niobium(III) nitride (space group I41md, no. 109); PET-OMAD-S (machine-learned potential); elastic constant C44 167.9 GPa; Poisson's ratio (Voigt–Reuss–Hill average) 0.241; isotropic aggregate VP 8.057 km/s; transverse acoustic velocity vT in polycrystalline form 4.706 km/s; ΘD (elastic) 705.7 K [experiment: NbN (hexagonal epsilon-NbN, P63/mmc): Poisson's ratio = 0.272 (ceramic, 300 K, ultrasonic interferometry), longitudinal speed of sound = 8.77 km/s (ceramic, 300 K, ultrasonic interferometry), transverse speed of sound = 4.91 km/s (ceramic, 300 K, ultrasonic interferometry), Debye temperature = 738 K (ceramic, 300 K, from elastic constants, ultrasonic interferometry)]
Nb2S5 (space group I4/mmm, no. 139); MACE-MPA-0 (machine-learned potential); elastic constant C44 4.41 GPa
Li4Au2AlPb (space group R3m); PET-OMAD-S (machine-learned potential); elastic constant C44 20.15 GPa
WZ indium monophosphide; GFN1-xTB (tight binding); elastic constant C44 20.26 GPa
Cu (space group Fm-3m); DFT-PBE; elastic constant C44 77.67 GPa [experiment: C44 = 75 GPa (cubic, single crystal, 298 K)]
LaTiO2Se (space group P4/mmm); SevenNet-0 (machine-learned potential); elastic constant C44 15.82 GPa; Poisson's ratio (Voigt–Reuss–Hill average) 0.357
argentic oxide (space group P42/mmc, no. 131); SevenNet-l3i5 (machine-learned potential); elastic constant C44 7.11 GPa; Poisson's ratio (Voigt–Reuss–Hill average) 0.458; isotropic aggregate VP 4.203 km/s; transverse acoustic velocity vT in polycrystalline form 1.166 km/s; ΘD (elastic) 159.8 K
GeSi3 (space group P-4m2, no. 115); SevenNet-l3i5 (machine-learned potential); elastic constant C44 50.93 GPa; Poisson's ratio (Voigt–Reuss–Hill average) 0.280; empirically estimated Vickers hardness 6.674 GPa; isotropic aggregate VP 6.857 km/s; transverse acoustic velocity vT in polycrystalline form 3.792 km/s; ΘD (elastic) 454.6 K